{"compound": "Ba3Mn2Cd4Sb6", "space_group": "P-3m1", "method": "r2SCAN+rVV10", "volume [Å³/atom]": 31.4}
{"compound": "NaPdIn2", "space_group": "P4/mmm", "method": "r2SCAN+rVV10", "volume [Å³/atom]": 19.9}
{"compound": "TaCaLi3O5", "space_group": "P1, triclinic", "method": "r2SCAN", "volume [Å³/atom]": 10.7}
{"compound": "ZnYSbTe", "space_group": "P3m1, trigonal", "method": "r2SCAN+rVV10", "volume [Å³/atom]": 29.1}
{"compound": "InMg2B3", "space_group": "P-3m1, trigonal", "method": "r2SCAN", "volume [Å³/atom]": 12.7}
{"compound": "KRu2P2", "space_group": "I4/mmm", "method": "r2SCAN", "volume [Å³/atom]": 20.2}
{"compound": "IrLa2As", "space_group": "Fm-3m, cubic", "method": "r2SCAN+rVV10", "volume [Å³/atom]": 24.3}
{"compound": "MgNa2Si", "space_group": "P63/mmc, hexagonal", "method": "r2SCAN", "volume [Å³/atom]": 23.5}
{"compound": "VO5As", "space_group": "C2/c, monoclinic", "method": "r2SCAN+rVV10", "volume [Å³/atom]": 13.2, "experiment": "VO5As (P21/c): volume = 11.92 Å³/atom (298 K, diffraction)"}
{"compound": "In2Cd2Ba", "space_group": "I4/mmm, tetragonal", "method": "r2SCAN", "volume [Å³/atom]": 29.0}
{"compound": "Al(NH3)2I3", "space_group": "C2/m", "method": "HSE06+D3", "volume [Å³/atom]": 16.5}
{"compound": "Ag3Ba4", "space_group": "I-43d, cubic", "method": "r2SCAN+rVV10", "volume [Å³/atom]": 38.2}